DFT results

Crystal  lab value  Method  Calculated electronic band gap [eV]
anatase TiO2  band gap = 3.2 eV (anatase)  DFT-HSE06  3.6
ilmenite NaNbO3  NaNbO3 (Pbcm): band gap = 3.78 eV (295 K, spectroscopic ellipsometry)  DFT-HSE06  5.7